Calculated properties

Formula  Symmetry  expt.  Functional  Volume [Å³/atom]
Ho1 Mn1 O3  P6_3cm  volume = 12.43 Å³/atom (diffraction)  DFT-LDA  11.5
Ba2GdNbO6 double perovskite  I4/m  volume = 15.33 Å³/atom (diffraction)  revPBE  15.9
olivine Cd2GeO4  -  volume = 13.54 Å³/atom (diffraction)  r²SCAN+D3  13.6
MoSi2-type Hf2Cu  I4/mmm  volume = 18.64 Å³/atom (diffraction)  optB86b-vdW  18.3